Simulation summary

r2SCAN0 gives GeSbScSe5Sn (P3m1, No. 156) (+2% biaxial strain in the (0001) plane, other dimensions held) (remark: doubtful: it includes the strain energy of another functional's geometry) an elastic strain energy of 20.60 meV/atom.
optB88-vdW gives HfS4Sn (P-3m1, No. 164) (on the lattice of HfSnSe4) a C33 of 4.49 GPa and a C44 of 5.00 GPa.
MS2 gives HfN2Zr (P3m1, No. 156) (remark: doubtful: it includes the strain energy of another functional's geometry) a total energy with respect to the P-6m2 configuration with 17% unlike-atom pairs of -1.064 meV/atom.
GGA-PBEsol gives Cl5Cs2ISn (I4mm, No. 107) (+3% biaxial strain in the (100) plane) a calculated energy gap of 1.7 eV.
r²SCAN gives a sheet of scandium chloride a valence band maximum below the vacuum level of 8.6 eV.
vdW-DF-C09 predicts that 21R-silicon carbide (R3m, No. 160) (+0.8% biaxial strain in the (0001) plane) has a conduction-band effective mass of 0.44 m_e. Experimentally, unstrained SiC (α, wurtzite, P63mc) has an electron mass of 0.6 m_e.
mBJ gives lithium bismuthate (R-3c, No. 167) a calculated energy gap of 1.3 eV. In experiments on LiBiO3 (Pccn), the band gap is 1.63 eV.
DFT-LDA gives diruthenium phosphide (Fm-3m, No. 225) an incompressibility of 282 GPa.
DFT-LDA gives B2 PdMn (Pm-3m) (+1.5% biaxial strain in the (110) plane) a total magnetic moment per atom of 0.0 μB per atom.
AM05 predicts that As2Ga4InSb3 (R3m, No. 160) (remark: doubtful: it includes the strain energy of another functional's geometry) has a ΔH_f of -0.1 eV/atom.
r²SCAN predicts that CN5TaW5 (P3m1, No. 156) (on the lattice of TaNb5CN5) has a density of electronic states g(E) within roughly 0.4 eV on either side of the Fermi level of 0.505 states/eV per atom.
GGA-PBE gives a sheet of O6SnSr5 a conduction-band effective mass of 1.41 m_e.
GGA-PBE predicts that AlIn2N5Y2 (Imm2, No. 44) (at 6 GPa) has a V/N of 13 Å³ per atom.
PET-OMAD-S (machine-learned potential) gives Ge3Si2Sn (I-4m2, No. 119) (-1.5% biaxial strain in the (001) plane) a V/N of 23 Å³ per atom.
PBE+D3(BJ) predicts that BrCd2Sb (P3m1, No. 156) (at 2 GPa) has a relative volume variation of -5.258 %.
rSCAN gives Ag5Sr (P6/mmm, No. 191) an electronic density of states at the Fermi level N(E_F) of 0.406 states/eV per atom.
PBE0 gives GaS2SbTe (Imm2, No. 44) (at 3 GPa) a calculated minimum vertical band gap of 1.034 eV.
LAK gives Li2O (Fm-3m) (-1% biaxial strain in the (111) plane) (remark: doubtful; without LO-TO splitting) a highest optical phonon frequency at Γ of 593 cm⁻¹. In experiments on unstrained Li2O (antifluorite, Fm-3m), the highest zone-centre phonon is 520 cm⁻¹ (powder, Raman spectroscopy).
HSE06@PBE predicts that a sheet of WMoS4 (+1% biaxial strain in its plane) has a conduction band minimum below the vacuum level of 3.9 eV.
PW91 predicts that zinc-blende gallium phosphide has a Voigt–Reuss–Hill shear modulus of 49.46 GPa, a VRH-averaged elastic modulus E of 122.9 GPa, a C11 of 125.9 GPa, a C12 of 56.07 GPa, a C44 of 62.48 GPa and an isotropic Poisson ratio (VRH) of 0.242. As measured, it has a shear modulus of 55.3 GPa (isotropic average of measured elastic constants), a Young's modulus of 140 GPa, a C11 of 141.2 GPa (zincblende, single crystal, 300 K, n-type, 1-8e16 cm-3), a C12 of 62.5 GPa (cubic, single crystal), a C44 of 71.6 GPa (293 K) and a Poisson's ratio of 0.31 (single crystal).
RPBE predicts that Be2CLi2S (P4mm, No. 99) has an average ε_∞ of 6.902.
GFN1-xTB (tight binding) predicts that TiSe2 (P42/nmc) (at 8 GPa) (remark: doubtful) has a lowest zone-center optical phonon frequency (negative if imaginary) of 202.2 cm⁻¹.
GGA-PBE gives O7RuSr3Zr (I4mm, No. 107) a V/N of 14 Å³ per atom.
HSE06@PBE predicts that a sheet of SSeZr (+0.5% biaxial strain in its plane) (remark: doubtful) has a valence band maximum below the vacuum level of 6.3 eV.
PET-OMAD-S (machine-learned potential) gives C5Si4Sn (P3m1, No. 156) an incompressibility of 192 GPa.
optB86b-vdW predicts that NbTe2 (Pa-3) has a density of electronic states g(E) within roughly 0.4 eV on either side of the Fermi level of 1.317 states/eV per atom.
PET-OMat-S (machine-learned potential) predicts that Co3B (P-3m1) has an incompressibility of 196 GPa.
DFT-LDA gives BaSrRu2O6 (Imm2) (remark: doubtful) a density of electronic states g(E) within roughly 0.2 eV on either side of the Fermi level of 0.758 states/eV per atom.
GGA-PBEsol gives Si2TiZr (Pmmm, No. 47) (at 4 GPa) an a-axis length of 3.740 Å, a lattice constant b of 3.841 Å, a c-axis lattice parameter of 4.280 Å, a density of 5.275 g cm⁻³, a mean nearest-neighbour (NN) spacing of 2.680 Å and a minimum first-shell distance around Zr of 2.680 Å.
MACE-MPA-0 (machine-learned potential) predicts that Co2IrNb (P4/mmm, No. 123) has an incompressibility of 280 GPa.
r²SCAN predicts that Cd2SeTe (P4/mmm) (at 1.5 GPa) has a density of electronic states g(E) within roughly 0.2 eV on either side of the Fermi level of 0.269 states/eV per atom and a ⟨v_F⟩ of 4.244 10⁵ m/s.
GW (G0W0 from PBEsol) predicts that Cl6KRbTi (F-43m, No. 216) (+0.5% uniaxial strain along [001]) has a calculated energy gap of 4.7 eV.